DFT results

Formula & Space group & System & Functional & Remark & net spin moment [μ_B/atom] & experimental value \\
\hline
WV$_2$S$_2$Se$_4$ & Cm & - & DFT-PBEsol & - & 0.13 & - \\
Cu$_2$NiCo & P4/mmm & - & r²SCAN+rVV10 & - & 0.68 & - \\
V$_3$Ge$_2$Sn & Imm2 & - & r²SCAN+SOC & doubtful & 0.64 & - \\
Li2MoBr6 & R-3 & - & TM & - & 0.22 & - \\
L10 CoPt & P4/mmm & - & BLYP & - & 1.13 & net moment = 1.2 μB/atom \\
InNiF6 & R-3 & +3% uniaxial strain along [0001], other dimensions held & r²SCAN+rVV10 & - & 0.38 & - \\
Y$_6$Co$_4$NiPd & I4/mmm & under uniaxial strain of -1.2% in the [100] direction & DFT-r2SCAN & - & 0.19 & - \\
V$_2$ZrS$_5$Te & P3m1 & in the V$_2$MoS$_5$Te lattice & SOGGA & - & 0.16 & - \\
MoMnIrNi & Pmmm & - & PBEsol+SOC & doubtful & 0.41 & - \\
Mn$_3$Al & Fm$\bar{3}$m & - & r²SCAN+SOC & not the ground state; doubtful & 2.45 & - \\
Hf$_4$Zr$_2$TiCrN$_4$ & Imm2 & - & HISS & - & 0.19 & - \\
Ce$_2$O$_2$S & P$\bar{3}$m1 & - & DFT-PBEsol & - & 0.40 & - \\